{"compound": "Cu2Si4VY", "space_group": "P4mm", "method": "optB88-vdW", "energy of formation [eV/atom]": -0.22}
{"compound": "orthorhombic perovskite rubidium niobate", "method": "hybrid DFT (HSE06)", "theoretical band gap [eV]": 3.50}
{"compound": "NbTa", "space_group": "P4/nmm", "method": "DFT (r2SCAN)", "volume [Å³/atom]": 18.1}
{"compound": "AlBN2", "space_group": "P3m1", "method": "PBE+D3(BJ)", "lattice constant a [Å]": 2.696, "lattice constant c [Å]": 21.07, "density [g/cm³]": 2.472, "mean distance to the nearest neighbour [Å]": 1.686, "shortest distance from B to its first shell of neighbours [Å]": 1.556, "longest distance from B to its first shell of neighbours [Å]": 1.585}
{"compound": "Ga2Ni3Sn2", "space_group": "Cm", "system": "uniaxial strain ε = +1% along [100]", "method": "DFT-PBE", "volume [Å³/atom]": 16.6}
{"compound": "CdMgO2", "space_group": "P3m1", "method": "AM05", "volume [Å³/atom]": 14.3}
{"compound": "AsGaNi2", "space_group": "Pmn21", "method": "DFT (r2SCAN)", "remark": "doubtful", "density of states at the Fermi level [states/eV per atom]": 0.369}
{"compound": "GeO8Si3", "space_group": "C2", "system": "biaxial ε_∥ = +0.8%, (001) plane", "method": "DFT (LDA)", "volume [Å³/atom]": 13.9}
{"compound": "CdSSeZn", "space_group": "R3m", "system": "in the HgZnSSe lattice", "method": "DFT-PBEsol", "theoretical smallest direct gap [eV]": 0.645, "experiment": "Cd0.5Zn0.5S0.5Se0.5 (wurtzite, P63mc): band gap 2.43 eV (film, 300 K, optical transmission)"}
{"compound": "vanadium(IV) carbide (VC)", "space_group": "P63/mmc", "system": "relaxed from the NiAs structure type", "method": "DFT (LDA)", "density [g/cm³]": 5.848, "mean distance to the nearest neighbour [Å]": 2.078, "lattice constant a [Å]": 2.857, "lattice constant c [Å]": 5.059, "shortest distance from V to another atom [Å]": 2.078, "experiment": "VC (Fm-3m): density 5.77 g/cm³ (specific gravity)"}
{"compound": "zinc germanium diarsenide (ZnGeAs2)", "space_group": "R3m", "method": "DFT-PBE", "bulk modulus [GPa]": 57}
{"compound": "Sc3Al2N5", "space_group": "Immm", "system": "+3% shear strain between [100] and [001]", "method": "DFT-PBEsol", "mean electron mass [m_e]": 0.35}
{"compound": "B2 ZrRu", "space_group": "Pm-3m", "method": "vdW-DF-cx", "remark": "without LO-TO splitting", "top optical phonon [cm-1]": 193}
{"compound": "HgLi4Na2Pb", "space_group": "P4/mmm", "system": "biaxial ε_∥ = +1.6%, (001) plane", "method": "PBE+D3(BJ)+SOC", "theoretical band gap [eV]": 0.00}
{"compound": "MgMnTe2", "space_group": "P-4m2", "method": "DFT-PBE", "net moment [μB/atom]": 0.00}
{"compound": "O4TaTi", "space_group": "Cmmm", "system": "uniaxial strain ε = -3% along [010]", "method": "DFT-PBE", "longest distance from Ti to its first shell of neighbours [Å]": 2.028, "mean transverse strain [%]": 0.619}